* Pb2CdS2Se (P3m1): GGA-PBEsol Debye temperature derived from elastic moduli 209.9 K
* Ru2PtAl3 (Cmmm), at 4.5 GPa: SCAN average DOS within approximately ±0.2 eV of the Fermi level 0.242 states/eV per atom
* BaLaS2F (P4/nmm), ε_biax = +1% in the (100) plane, all other strains zero: revPBE0 theoretical band gap E_g 2.22 eV
* AuBe (P213): HSE12 V/N 12.8 Å3/atom; vs measured: volume = 12.71 Å³/atom (diffraction)
* Ge3Te4 (R-3m): r2SCAN+rVV10 (remark: doubtful) average DOS within approximately ±0.2 eV of the Fermi level 0.493 states/eV per atom
* Ba2CoSn (R3m): vdW-DF-cx (remark: doubtful) formation energy per atom -0.07 eV per atom
* NiAl2S4 (C2/m), on the lattice of NiGa2S4: HSE12 net magnetic moment μ 0.00 μB per atom
* EuNiGe3 (I4mm): HSE net magnetic moment μ 1.39 μB per atom; vs measured: saturation moment per atom = 1.4 μB (BaNiSn3-type tetragonal, single crystal, in a saturating field, 1.8 K, single-crystal magnetisation)